crystal	space group	case	functional	result	measured
ZrSiSe	P4/nmm	-	r²SCAN	V/N 19.1 Å^3/atom	volume 18.30 Å³/atom (diffraction)
tetragonal LaBiO2Cl2	P4mm, no. 99	-	r²SCAN-L	V/N 19.1 Å^3/atom	-
beta-TaNO	-	-1% biaxial strain in the (001) plane	r²SCAN	largest Ta–ligand distance in the first coordination shell 2.171 Å; out-of-plane strain ε⊥ for the (001) orientation 0.754 %	-
rhombohedral MgBiO3	R-3, no. 148	-	r²SCAN	min. optical phonon freq. at Γ (imag. as negative) 96.51 cm^-1; ε∞ (isotropic average) 6.026; static refractive index n(0) averaged over directions 2.455	-